DFT-r2SCAN run on trigonal Fe2Co3Ga (#164) finished: enthalpy of formation = -0.25 eV per atom
r²SCAN+rVV10 run on Al2S3 (Imm2) finished: enthalpy of formation = -1.24 eV per atom; vs experiment: Al2S3 (P61): formation enthalpy = -172.9 kcal/mol (298 K, combustion microbomb calorimetry)
r²SCAN+rVV10 run on antiperovskite Sr3SnO finished: enthalpy of formation = -1.74 eV per atom
r²SCAN+rVV10 run on monoclinic Cd3Te2Se (#9) finished: enthalpy of formation = -0.58 eV per atom
DFT-r2SCAN run on Nowotny–Juza lithium zinc arsenide finished: enthalpy of formation = -0.63 eV per atom
DFT-r2SCAN run on hexagonal ScMn6Ge6 (#191) finished: enthalpy of formation = -0.29 eV per atom
DFT-r2SCAN run on CoNbO4 (C2/m) finished: enthalpy of formation = -2.20 eV per atom
DFT-r2SCAN run on orthorhombic RuIr3O8 (#71) finished: enthalpy of formation = -1.02 eV per atom
DFT-PBEsol run on Pb5Zr2Ti3O15 (Pmm2) finished: enthalpy of formation = -2.42 eV per atom
DFT-r2SCAN run on orthorhombic CaCo5As3 (#63) finished: enthalpy of formation = -0.31 eV per atom
DFT-r2SCAN run on chalcopyrite TlCuS2 finished: enthalpy of formation = -0.32 eV per atom; vs experiment: formation enthalpy = -93.59 kJ/mol (298 K, EMF with Cu4RbCl3I2 solid electrolyte)
DFT-r2SCAN run on rock-salt TiC (Fm-3m) finished: enthalpy of formation = -0.98 eV per atom; vs experiment: formation enthalpy = -184.5 kJ/mol (298 K)
DFT-r2SCAN run on CaHg8 (I4/mmm) finished: enthalpy of formation = -0.20 eV per atom
r²SCAN+rVV10 run on orthorhombic BaInAlTe4 (#23) finished: enthalpy of formation = -1.00 eV per atom
DFT-r2SCAN run on orthorhombic Pr3Ge2Si2 (#71) finished: enthalpy of formation = -0.82 eV per atom
r²SCAN+U run on K2Zr2O5 (Pnna) finished: enthalpy of formation = -3.15 eV per atom
r²SCAN+rVV10 run on tetragonal Ag2MgSiTe4 (#121) finished: enthalpy of formation = -0.29 eV per atom
r²SCAN+rVV10 run on CaLa2CoO6 (R-3) finished: enthalpy of formation = -2.92 eV per atom
r²SCAN+rVV10 run on tetragonal ordered Mg0.5Zn0.5Se (#115) finished: enthalpy of formation = -1.12 eV per atom
rev-vdW-DF2 run on GaAsS3 (Cmc21) finished: enthalpy of formation = -0.39 eV per atom
rev-vdW-DF2 run on rhombohedral CdCl2 (cadmium chloride) (#166) finished: enthalpy of formation = -1.24 eV per atom; vs experiment: formation enthalpy = -93.6 kcal/mol (CdCl2 type, 298 K)
r²SCAN+U run on hexagonal Zn2Mn3O8 (#186) finished: enthalpy of formation = -1.83 eV per atom
DFT-r2SCAN run on BaLa2MnS5 (I4/mcm) finished: enthalpy of formation = -2.22 eV per atom
DFT-r2SCAN run on orthorhombic TiGe (#62) finished: enthalpy of formation = -0.63 eV per atom